crystal  symmetry  system  functional  remark  result  observed
Al₂Fe₂MgO₆  Pnnm  -  PBE+U  -  ΔEf -2.51 eV/atom  -
Br₄CsFe  P4/mmm  on the lattice of RbFeBr4  r2SCAN meta-GGA  -  average distance from each atom to its closest neighbor 2.747 Å; ⟨dNN⟩ (Cs site, 8-fold coordination) 3.954 Å  -
CSi₂  P3̄m1  -  DFT (PBEsol)  -  mean atomic volume 12.7 Å3/atom  -
Hg₂Te₃Zn  C2  +1% uniaxial strain along [100]  DFT (PBEsol)  doubtful  mh* (harmonic average over directions) 0.485 m_e  -
ordered AgCl₀.₂₅I₀.₇₅  P3m1  +1% uniaxial strain along [11-20]  PET-MAD-S 1.6+D3(BJ) (machine-learned potential)  -  strain energy Es 0.125 meV atom⁻¹; σ_uniaxial (tensile > 0) 0.149 GPa  -
ordered AlP₀.₇₅As₀.₂₅  I4̄2m  +0.5% biaxial strain in the (001) plane  DFT (PBEsol)  -  theoretical energy band gap 1.28 eV  -
HgPbTe₂  P3m1  -  HSE06@PBE  -  theoretical energy band gap 0.89 eV  -
sodium tungstate  Fd3̄m  +2.4% biaxial strain in the (001) plane  DFT (PBEsol)  -  electron effective mass 0.57 m_e  -
ordered In₀.₅Ga₀.₅Sb₀.₇₅P₀.₂₅  R3m  +4.5% uniaxial strain along [11-20]  PET-OMAD-S (machine-learned potential)  -  strain energy Es 10.70 meV atom⁻¹; σ_uniaxial (tensile > 0) 2.541 GPa  -
NbO₆Sc₂Sr  R32  -  DFT (PBEsol)  -  unit-cell parameter a 5.630 Å; c-axis lattice parameter 13.68 Å; D_calc 4.863 g/cm³; average distance from each atom to its closest neighbor 2.001 Å  -
PbSe₆Sn₂Sr  Imm2  -  r2SCAN meta-GGA  -  mean atomic volume 28.4 Å3/atom  -
AuGe₂Zn₂  Ccc2  -  DFT (PBE)  -  D(E) averaged from about 0.2 eV below to about 0.2 eV above EF 0.354 states/eV per atom  -
CO₈Si₂Sn  C2  -  DFT (PBE)  -  unit-cell parameter a 6.569 Å; unit cell dimension b 6.530 Å; c-axis lattice parameter 7.128 Å; D_calc 3.421 g/cm³; average distance from each atom to its closest neighbor 1.566 Å; cell angle beta (conventional cell) 90.19 degrees  -
CdPTe₃  C2/m  +3.6% biaxial strain in the (001) plane  HSE06 hybrid DFT  -  theoretical smallest valence-to-conduction band gap at the same k-point 1.395 eV  -
SbScSe₂Te  R3m  -  vdW-DF-cx  -  theoretical energy band gap 0.99 eV  -
ordered ZnSe₀.₅Te₀.₅  P3m1  -3.6% uniaxial strain along [0001], other dimensions held  r2SCAN meta-GGA  -  average distance from each atom to its closest neighbor 2.480 Å; minimum first-shell distance around Se 2.414 Å; longest center-to-vertex distance in the Se coordination polyhedron 2.494 Å  -
AlGa₃In₂P₆  Cm  -  DFT (PBE)  -  mean atomic volume 22.6 Å3/atom  -
lanthanum copper oxysulfide  P4/nmm  -1% biaxial strain in the (001) plane  PET-OMAD-S (machine-learned potential)  -  mean atomic volume 16.1 Å3/atom  unstrained LaCuOS (P4/nmm): volume = 17.00 Å³/atom (diffraction)
CoNi2  P-3m1  +6.75% shear strain between [1-100] and [0001]  DFT-LDA  -  theoretical energy band gap 0.00 eV  -
MoSeTe  P6̄m2  +2.25% uniaxial strain along [1-100]  HSE06 hybrid DFT  -  theoretical energy band gap 0.76 eV  -
10H-SiC  P3m1  -1% uniaxial strain along [1-100]  PBE0@PBE  -  theoretical smallest valence-to-conduction band gap at the same k-point 4.789 eV  unstrained SiC (3C, F-43m): smallest direct gap = 6.0 eV (298 K)
Ca₂O₆SnZr  Pmm2  -  DFT (PBEsol)  -  ΔEf -2.76 eV/atom  -
HfSe₈V₃  P1  on the lattice of HfZr3Se8  DFT (PBEsol)  -  magnetization M 0.25 μB per atom  -
O₄Pb₃Sn  Pm  +2% biaxial strain in the (001) plane, other dimensions held  DFT-LDA  -  mh* (harmonic average over directions) 0.794 m_e; strain energy Es 5.818 meV atom⁻¹; average of the two in-plane principal stresses (tension taken as positive) 2.517 GPa  -